Calculated properties

With DFT (r2SCAN), we obtain for Ta2Pd8Ga (space group Immm) a unscreened plasma energy of free electrons of 3.14 eV, a least unscreened plasma energy over polarisations of 1.88 eV, a lowest plasmon of 22.74 eV, a sunlight absorbed by an opaque piece of 44 %, a daylight through a 10 nm film of 15 % and a width of hyperbolic range of 0.00 eV.
Calculations on tetragonal La2Mg2Ru (space group I4/mmm, tetragonal) with DFT (r2SCAN) yield an electrons per atom (filled shells, La 5d) of 2.4, a band centre from the Fermi level (filled shells, La 5d) of -1.87 eV, an electrons per atom (filled shells, La 4f) of 0.2, a band centre from the Fermi level (filled shells, La 4f) of -1.47 eV, an electrons per atom (filled shells, Ru 4d) of 7.4 and a band centre from the Fermi level (filled shells, Ru 4d) of -1.92 eV.
Calculations on orthorhombic MgZnSe2 (space group Pmn2_1, orthorhombic) with r2SCAN+rVV10 yield a hole mass (along a) of 0.48 m_e, a hole mass (along c) of 1.0 m_e and a hole mass (along b) of 2.6 m_e.
Calculations on Nb3V2Mo (space group Cmmm) with DFT (r2SCAN) yield a field gradient Vzz (Mo) of 1.64 ×10²¹ V/m², a field gradient's asymmetry (Mo) of 0.61, a quadrupole coupling size (Mo) of 0.871 MHz and a highest NQR line (Mo) of 0.246 MHz.
With DFT (r2SCAN), we obtain for monoclinic TbP5O14 (space group P2_1/c, monoclinic) an electron mass (at 9° from c) of 0.53 m_e and an electron mass (across that direction) of 0.56 m_e.
With r2SCAN shifted to the HSE06 gap, we obtain for rhombohedral Rb4NaH5 (space group R-3m, rhombohedral) a refractive index at 589 nm (across c) of 1.68 and a refractive index at 589 nm (along c) of 1.67.
Calculations on monoclinic NaBa2AcSe4 (space group P2/m, monoclinic) with hybrid DFT (HSE06) yield a theoretical least direct gap of 2.30 eV, a theoretical band gap with spin-orbit coupling of 2.17 eV and a theoretical least direct gap with spin-orbit coupling of 2.17 eV.
With DFT (r2SCAN), we obtain for orthorhombic Ta6CrRu5 (space group Cmmm, orthorhombic) a net moment of 0.08 μB per atom.
Calculations on tetragonal Rh8Pd (space group I4/mmm, tetragonal) with DFT (r2SCAN) yield a reflectance (450 nm) of 77 %, a reflectance (550 nm) of 81 %, a reflectance (633 nm) of 83 % and a reflectance (650 nm) of 83 %.
With DFT (r2SCAN), we obtain for V8Mo4Cr (space group C2/m) a width of hyperbolic range of 0.00 eV and a mean interband ε2 from 800 to 2500 nm of 49.
Calculations on monoclinic Na3PtF7 (space group Cm, monoclinic) with hybrid DFT (HSE06) yield a theoretical band gap of 4.34 eV.
With DFT (r2SCAN), we obtain for CaMgZn10 (space group Pmmm) a reflectance (450 nm) of 70 %, a reflectance (550 nm) of 66 %, a reflectance (633 nm) of 65 % and a reflectance (650 nm) of 66 %.
With DFT (r2SCAN), we obtain for the 119Sn Mössbauer spectrum of Eu2Sc2Sn2O (space group I4/mmm) an isomer shift against CaSnO3 or SnO2 (Sn) of 1.80 mm/s, a quadrupole splitting (Sn) of 0.05 mm/s, a field gradient Vzz (Sn) of -0.55 ×10²¹ V/m² and a field gradient's asymmetry (Sn) of 0.00.
With r2SCAN+rVV10, we obtain for trigonal NaZnScCl6 (space group P-31c, trigonal) an energy above hull of 9 meV/atom, a cohesive energy of 3.72 eV/atom and a density of 2.75 g/cm³.
Calculations on orthorhombic SrSbF5 (space group Pbcm, orthorhombic) with DFT (r2SCAN) yield a mean Bader basin volume (Sr) of 16.4 Å³, a mean Bader basin volume (Sb) of 19.0 Å³ and a mean Bader basin volume (F) of 14.5 Å³.
Calculations on hexagonal ScZr5 (space group P-62m, hexagonal) with DFT (r2SCAN) yield a permittivity at 633 nm (ε1) of -1.6 and a permittivity at 633 nm (ε2) of 27.
Calculations on tetragonal FeNiPt2 (space group I4/mmm, tetragonal) with DFT (r2SCAN) yield a nearest neighbours (Fe–Pt) of 2.65 Å and a nearest neighbours (Ni–Pt) of 2.65 Å.
With DFT (r2SCAN), we obtain for orthorhombic Nb4Mo3Ir (space group Pmmm, orthorhombic) an interband ε2 (3 eV) of 20 and an interband ε2 (5 eV) of 19.
Calculations on monoclinic Sr2TaMoO6 (space group P2_1/c, monoclinic) with r2SCAN+U shifted to the HSE06 gap yield a refractive index at long wavelengths of 2.25, an electronic permittivity of 5.07, a refractive index at 589 nm of 2.40, a birefringence at long wavelengths of 0.022, a birefringence at 589 nm of 0.045 and an onset of direct absorption at 1 per μm of 2.94 eV.
Calculations on orthorhombic NiSn (space group Pbam, orthorhombic) with DFT (r2SCAN) yield a volume of 16.4 Å³ per atom. In the lab, NiSn (Pbam) shows a volume of 16.26 Å³/atom (diffraction).
With r2SCAN+rVV10, we obtain for cubic Tl3TaSe4 (space group I-43m, cubic) an electrons per atom (filled shells, Tl 6s) of 1.9, a band centre from the valence band top (filled shells, Tl 6s) of -3.94 eV, an electrons per atom (filled shells, Tl 6p) of 1.0, an electrons per atom (filled shells, Ta 5d) of 3.7, an electrons per atom (filled shells, Se 4p) of 4.4 and a band centre from the valence band top (filled shells, Se 4p) of -1.62 eV.
With DFT (r2SCAN), we obtain for tetragonal MgAg2In (space group P4/mmm, tetragonal) a field gradient Vzz (Mg) of 0.47 ×10²¹ V/m², a field gradient's asymmetry (Mg) of 0.00, a quadrupole coupling size (Mg) of 2.26 MHz, a highest NQR line (Mg) of 0.677 MHz, a field gradient Vzz (Ag) of -2.84 ×10²¹ V/m² and a field gradient's asymmetry (Ag) of 0.00.
Calculations on CaNi7O12 (space group Im-3) with r2SCAN+U yield an electrons per atom (filled shells, Ni 3d) of 8.0, a band centre from the Fermi level (filled shells, Ni 3d) of -3.86 eV, an electrons per atom (filled shells, O 2p) of 5.0 and a band centre from the Fermi level (filled shells, O 2p) of -3.39 eV.
With DFT (r2SCAN), we obtain for tetragonal Ba2CuScO4 (space group P4/mmm, tetragonal) a mean electron mass of 1.70 electron masses.